tetragonal Mg2ZrRh (I4/mmm), (100) slab, 8.6 Å thick film by HISS -> vacuum work function 3.69 eV
body-centered cubic V, (001) slab, 10.4 Å thick film by r2SCAN+rVV10 (remark: doubtful: a missing or small moment may come from starting with too little spin, or none) -> vacuum work function 3.92 eV; vs experimental value: V (Im-3m): work function = 4.3 eV
Pt (I4/mmm), (110) surface, 7.1 Å film by r2SCAN+SOC -> vacuum work function 5.74 eV; vs experimental value: Pt (Fm-3m): work function = 5.4 eV ((110) face)
orthorhombic Ta3WMo2 (Cmmm), (100) slab, 6.9 Å thick film by r²SCAN -> vacuum work function 4.82 eV
GdCrO4, (110) film, about 10 Å thick, with S for the outermost O by HSE (remark: doubtful) -> vacuum work function 5.77 eV
Sc3CoCu2 (P4/mmm), (110) surface, 8.9 Å film by r2SCAN+rVV10 -> vacuum work function 3.72 eV
HfTiV2Se8, neutral Se vacancy (Vac(Se)) (next to 2 Hf and 1 V) in a sheet, 36 atoms/cell by BEEF-vdW (remark: doubtful) -> vacuum work function 5.29 eV
Ti4MnIr, (110)-oriented film, thickness of about 8 Å, with substitution of the outermost Ir by Co by r²SCAN -> vacuum work function 4.15 eV
tetragonal CaRh2GeP (I4mm), (100) slab, 4.0 Å thick film by MS0 -> vacuum work function 4.09 eV
WRhNi6 (I4/mmm), (100) surface, 9.1 Å film by r²SCAN (remark: doubtful) -> vacuum work function 4.80 eV
tetragonal Rh4Pt (I4/m), (110) slab, 8.5 Å thick film by HSE -> vacuum work function 4.66 eV
AgSn4Se5 (I4/m), (110) surface, 13.0 Å film by r2SCAN+SOC -> vacuum work function 4.64 eV
Sr2Pb (Pnma), (001) surface, 20.2 Å film by DFT-LDA -> vacuum work function 1.81 eV
orthorhombic Sc6PtCu5 (Cmmm), (010) slab, 6.8 Å thick film by r²SCAN -> vacuum work function 3.54 eV
tetragonal Ni3Ga2Al (P4/mmm), (110) slab, 4.0 Å thick film by HSE12 -> vacuum work function 4.82 eV
Al2MnWO8 (Cmmm), (100) surface, 9.3 Å film by AM05 -> vacuum work function 7.18 eV